First-principles data

## Y<sub>3</sub>TlZnP<sub>4</sub> [P-43m, no. 215], +1.6% axial strain along [111] at fixed cross-section
DFT-PBE results
m<sub>h</sub>* (harmonic average over directions): 0.840 m0
strain energy per atom: 1.046 meV atom⁻¹
uniaxial tensile stress (negative in compression): 0.802 GPa

## KScO<sub>2</sub> [R-3m, no. 166]
LAK results
computed E<sub>g</sub>: 4.28 eV

## CuInBr<sub>4</sub> [C2/m, no. 12]
MACE-MPA-0+D3(BJ) (machine-learned potential) results
E<sub>f</sub>: -0.86 eV/atom

## SbNbO<sub>4</sub> [P-1, no. 2], lattice fixed to that of AsNbO<sub>4</sub>
DFT-r2SCAN results
remark: without LO-TO splitting
highest-frequency Γ mode without LO–TO splitting: 917 cm-1

## GeHfO<sub>4</sub> [F-43m, no. 216]
DFT-PBEsol results
ρ<sub>calc</sub>: 3.392 g cm⁻³
avg. NN distance at the Hf site (4 neighbors): 1.933 Å

## zinc-blende ZnS, under 6 GPa pressure
GW (G0W0@PBE) results
computed lowest direct bandgap: 3.450 eV
observed: ZnS (sphalerite, F-43m) at ambient pressure: band gap = 3.6 eV

## SiGeO4 [Cmmm]
DFT (LDA) results
lattice constant a: 6.014 Å
b-axis lattice constant: 6.074 Å
c lattice constant: 2.773 Å
ρ<sub>calc</sub>: 5.401 g cm⁻³
average nearest-neighbour interatomic distance: 1.797 Å

## MoCrGe<sub>2</sub>S<sub>2</sub> [P2/m, no. 10]
DFT-PBE results
density of states N(E) averaged over approximately E<sub>F</sub> ± 0.4 eV: 0.581 states/eV per atom
largest single-site spin moment (m<sub>max</sub>): 1.644 μ_B

## Sc3InN4 [C2/m], -1.5% biaxial strain in the (001) plane
DFT-PBE results
computed lowest direct bandgap: 1.509 eV

## InAlPCl [R3m, no. 160]
PBE+D3(BJ) results
remark: without LO-TO splitting
highest-frequency Γ mode without LO–TO splitting: 379 cm-1

## HgTe (mercury telluride) [F-43m, no. 216]
DFT-r2SCAN results
melting temperature: 804.9 K
observed: melting point = 943 K (handbook value)

## ordered LiTa<sub>0.5</sub>Nb<sub>0.5</sub>O<sub>3</sub> [R-3, no. 148], (0001) biaxial strain, ε = -1.5%
MACE-MPA-0 (machine-learned potential) results
strain energy per atom: 3.988 meV atom⁻¹
average in-plane stress (tensile positive): -3.920 GPa

## GeSi<sub>5</sub> [Imm2, no. 44], +2% [001] uniaxial strain
CHGNet 0.3.0 (machine-learned potential) results
remark: without LO-TO splitting
highest-frequency Γ mode without LO–TO splitting: 384 cm-1

## ordered Ta<sub>0.25</sub>Nb<sub>0.75</sub>S<sub>2</sub> [P2/m, no. 10], (001) biaxial strain, ε = +2%
PBE+D3(BJ) results
first-shell S bond distance (max.): 2.485 Å
relative change in the (001) interplanar spacing: -0.819 %

## Co<sub>2</sub>Pd [P-3m1, no. 164], +1.5% [0001] uniaxial strain
DFT-PBEsol results
total magnetic moment per atom: 1.27 μB/atom

## ordered In<sub>0.5</sub>Ga<sub>0.5</sub>S [P6<sub>3</sub>mc, no. 186], (0001) biaxial strain, ε = -1.5%
r2SCAN+D3(BJ) results
lattice constant a: 3.656 Å
c lattice constant: 16.13 Å
ρ<sub>calc</sub>: 4.423 g cm⁻³
average nearest-neighbour interatomic distance: 2.413 Å
shortest S–neighbor distance in the first coordination shell: 2.349 Å
first-shell S bond distance (max.): 2.477 Å

## ε-Ti2N [P42/mnm]
optB88-vdW results
density of states N(E) averaged over approximately E<sub>F</sub> ± 0.2 eV: 0.503 states/eV per atom

## KScMo<sub>2</sub>O<sub>8</sub> (potassium scandium molybdate) [P-3m1, no. 164], under 1.5 GPa pressure
WC results
average volume per atom: 16.7 Å³ per atom

## ordered Sn<sub>0.5</sub>Si<sub>0.5</sub>C [P6<sub>3</sub>mc, no. 186], [1-100], [0001] shear strain component = +3%
DFT-PBE results
m<sub>h</sub>* (harmonic average over directions): 0.473 m0
strain energy per atom: 3.477 meV atom⁻¹
shear component of the stress tensor: 2.759 GPa

## ordered Sc<sub>0.8</sub>In<sub>0.2</sub>N [R-3m, no. 166], (0001) biaxial strain, ε = +1.5%
PET-OMAD-S (machine-learned potential) results
average volume per atom: 11.7 Å³ per atom

## LaPbAlTiO<sub>6</sub> [F-43m, no. 216], +2% [001] uniaxial strain
DFT-PBEsol results
ρ<sub>calc</sub>: 7.483 g cm⁻³
average nearest-neighbour interatomic distance: 2.067 Å
shortest Ti–neighbor distance in the first coordination shell: 1.937 Å
first-shell Ti bond distance (max.): 1.979 Å
mean transverse strain ε<sub>trans</sub>: -0.571 %

## InYTeSe [Ima2]
DFT-PBEsol results
computed E<sub>g</sub>: 0.00 eV

## ordered CdS<sub>0.25</sub>Se<sub>0.25</sub>Te<sub>0.5</sub> [P-42m, no. 111]
Stillinger-Weber (force field) results
bulk modulus K: 48 GPa

## w-boron nitride
DFT-PBEsol results
ρ<sub>calc</sub>: 3.507 g cm⁻³
average nearest-neighbour interatomic distance: 1.559 Å
lattice constant a: 2.541 Å
c lattice constant: 4.203 Å
avg. NN distance at the B site (4 neighbors): 1.563 Å
observed: density = 3.49 g/cm³ (w-BN, wurtzite-like), a = 2.55 Å (wurtzite, 300 K)

## CaMn<sub>2</sub>V<sub>2</sub>O<sub>7</sub> [Cmc2<sub>1</sub>, no. 36]
PBE+U results
lattice constant a: 18.07 Å
b-axis lattice constant: 5.380 Å
c lattice constant: 5.545 Å

## TiSiC<sub>2</sub> [P-4m2, no. 115]
DFT-PBEsol results
lattice constant a: 3.178 Å
c lattice constant: 4.607 Å
ρ<sub>calc</sub>: 3.568 g cm⁻³
average nearest-neighbour interatomic distance: 1.937 Å

## HfNbCrN<sub>3</sub> [P3m1, no. 156]
DFT-r2SCAN results
total magnetic moment per atom: 0.41 μB/atom

## ordered Ga<sub>0.25</sub>Al<sub>0.75</sub>N [P-43m, no. 215], [001], [110] shear strain component = +3.6%
CHGNet 0.3.0 (machine-learned potential) results
softest optical mode frequency at q = 0 (negative if unstable): 200.8 cm-1

## C14 ZrMn2 [P63/mmc], no spin
vdW-DF-cx results
average volume per atom: 13.8 Å³ per atom

## rock-salt HfN [Fm-3m]
optB88-vdW results
stiffness matrix element C44: 114.5 GPa
Poisson's ratio ν<sub>H</sub> in the Hill approximation: 0.263
polycrystalline longitudinal elastic wave velocity v<sub>l</sub>: 5.941 km s⁻¹
polycrystalline shear wave velocity: 3.371 km s⁻¹
elastic Debye temperature θ<sub>D</sub>: 492.4 K
observed: C44 = 150 GPa (rock salt), Poisson's ratio = 0.25 (cubic), Debye temperature = 421 K (B1, calorimetric, computed per mole of metal atoms only, low-temperature specific heat)

## EuAl<sub>4</sub> [I4/mmm, no. 139]
DFT (LDA) results
total magnetic moment per atom: 1.38 μB/atom
observed: saturation moment per atom = 1.4 μB (tetragonal BaAl4-type, single crystal, 1.8 K, magnetisation isotherms up to 7 T)

## ZnGeN2 [P21/c], +2% uniaxial strain along [100]
DFT-PBE results
lattice constant a: 5.666 Å
b-axis lattice constant: 6.412 Å
c lattice constant: 5.511 Å
ρ<sub>calc</sub>: 5.509 g cm⁻³
average nearest-neighbour interatomic distance: 1.913 Å
shortest Zn–neighbor distance in the first coordination shell: 2.009 Å